Computed values

formula, symmetry, system, method, remark, result, measured
triiron aluminide (Fe3Al), "I4/mmm, tetragonal", "double counting: fixed, bands: r2scan, kelvin: 600", "r2SCAN+DMFT at 600 K with a fixed double counting, paramagnetic, with an assumed rate for phonons", -, resistivity at 600 K by DMFT 154 μΩ cm; paramagnet's Seebeck coefficient at 600 K by DMFT -7 μV/K, -
N6 Si2 Ti3, "P-3m1, trigonal", -, r²SCAN, -, width of the clear window above the lowest plasmon 0.00 eV; width of the hyperbolic range of photon energy 0.78 eV; chroma C* 25; lightness L* 42; yellowness b* -14; least plasma energy over polarisations 0.13 eV, -
Cs12Cu5V6O24, C2/m, -, r2SCAN+U, the magnetic order is undecided, largest atomic moment 0.61 μB; magnetisation 0.01 T; lead of parallel spins over the best other order 0.0 meV per magnetic atom, -
Bi3 Sb6 Sn1, "R3m, rhombohedral", -, r2SCAN+rVV10, -, density 7.67 g/cm³; energy above competing phases 27 meV/atom; cohesive energy 2.77 eV/atom; states at Fermi level 0.28 per eV per atom, -
monoclinic vanadium trioxide, -, -, r2SCAN+U, -, volume 10 Å³ per atom, volume = 10.01 Å³/atom (diffraction)
ordered Mg0.5Zn0.5Sc3Ti4N8, "Pmm2, orthorhombic", (010) face, r²SCAN, -, surface energy 1.3 J/m², -
GeTe, P213, start: r²SCAN, G0W0@r2SCAN, -, least direct gap by G0W0 from r2SCAN 1.01 eV; excess of the least direct gap over the band gap by G0W0 from r2SCAN 0.00 eV, -
marcasite FeS2, Pnnm, -, r²SCAN, -, density 4.93 g/cm³; energy above competing phases -94 meV/atom; cohesive energy 4.04 eV/atom, "density = 4.9 g/cm³ (marcasite, mineral specific gravity), cohesive energy = 3.92 eV per atom (marcasite)"
Ag2 Ga2 Ni1 Te5, "C2, monoclinic", -, r2SCANh, -, calculated band gap 0.9 eV, -
Ge1 O3 Ti1, "R-3, rhombohedral", -, r²SCAN, -, shear modulus 24 GPa; Young's modulus 60 GPa, -
Au5 Bi1 Ni2 O12, "Cm, monoclinic", -, r2SCAN+U, -, volume 17 Å³ per atom, -
K2 Na2 O1, "P6_3/mmc, hexagonal", non-spin-polarized, r²SCAN, -, volume 39 Å³ per atom, -
O7 Ti1 V2, "C2/c, monoclinic", -, r2SCAN+U, -, density 2.40 g/cm³; energy above competing phases 22 meV/atom, -
ordered Sr0.5Ca0.5SnO3, "R-3, rhombohedral", -, HSE, -, calculated band gap 4.7 eV, -
FeCo5Ga4, P4/mmm, -, r²SCAN, -, width of the hyperbolic range of photon energy 0.00 eV; chroma C* 2; lightness L* 77; redness a* -2; yellowness b* 1; least plasma energy over polarisations 2.29 eV, -
ordered In0.2Al0.8N, "I-4, tetragonal", (120) face, r2SCAN+rVV10, -, ionization energy 5.6 eV, -
ordered Hf0.5Ti0.5Ta0.5Nb1.5O4N2, "P2_1, monoclinic", -, HSE, -, calculated band gap 3.1 eV, -
As2 Ga2 Sr1, "P6_3/mmc, hexagonal", -, r²SCAN, -, magnetic moment 0.0 μB per atom, -
Bi2 Se2 Te1, "P-3m1, trigonal", carriers: holes, "PBEsol, with HSE06's band energies", -, "hole mobility from full matrix elements, along the best axis 18 cm²/(V s); hole mobility in the basal plane, where the crystal is tetragonal, trigonal or hexagonal 18 cm²/(V s); hole mobility along c, where the crystal is tetragonal, trigonal or hexagonal 16 cm²/(V s); weighted hole mobility 60 cm²/(V s); momentum relaxation time of holes 9 fs; size of the Seebeck coefficient with 10¹⁸ holes per cm³, by that model 550 μV/K", -
NaMoIO6, P21212, -, DD-r2SCANH with spin-orbit coupling, -, calculated band gap 5.5 eV, -
Y2Zr3Rh2, C2/c, -, r²SCAN, -, bulk modulus 85 GPa, -
Ag1 S2 Sc1, "R-3m, rhombohedral", "temperature: 600, bands: hse06, carriers: holes, doping: 19", "strained cells' levels (r2SCAN, without spin-orbit coupling)", -, holes' deformation potential 2.0 eV, -
H1 Li2, "Pbcn, orthorhombic", -, r2SCAN+rVV10, -, least plasma energy over polarisations 3.21 eV; ratio of the second-greatest to the greatest of the three principal plasma energies 0.98; share of sunlight that a flat surface absorbs 46 %; transmittance of daylight through a film 10 nm thick 79 %; plasmonic quality −ε1/ε2 at 1550 nm 2.64; reflectance at 1550 nm 82 %, -
ScMgRuB6, Pbam, -, "Meep, on r2SCAN", -, wire-grid extinction ratio at 248 nm 28.9 dB; wire-grid transmittance at 248 nm 44 %, -
Mo5 O8 Sr1, "P2_1/c, monoclinic", -, r²SCAN, -, bulk modulus 185 GPa, -
Ge3TeSe2, P3m1, -, "Meep, on r2SCAN+rVV10 with the gap of HSE06", -, wire-grid extinction ratio at 365 nm 36.0 dB; wire-grid transmittance at 365 nm 69 %, -
Co3 Mn1, "Fm-3m, cubic", -, r²SCAN, -, shear modulus 103 GPa; Young's modulus 260 GPa, -
RbTl3Cu4O4, Cm, -, r2SCAN+U, -, magnetic moment 0.0 μB per atom, -
manganese(II) selenide (MnSe), "P6_3/mmc, hexagonal", (10-12) face, r²SCAN, perhaps lowered by a distortion, surface energy 0.6 J/m², -
AlB2-type calcium diboride, -, -, isotropic Eliashberg theory in r2SCAN, -, superconducting temperature by isotropic Eliashberg theory 31.6 K, -
germanium ditelluride (GeTe2), "Fdd2, orthorhombic", -, HSE, -, calculated band gap 1.3 eV, "GeTe2 (phase not stated): optical gap = 0.84 eV (film, annealed at 60 °C, partly crystallised, Tauc plot)"
Cu2 Rb1 Te4 V1, "Ama2, orthorhombic", -, r2SCAN+rVV10, -, density 5.43 g/cm³; energy above competing phases 13 meV/atom; cohesive energy 3.51 eV/atom, -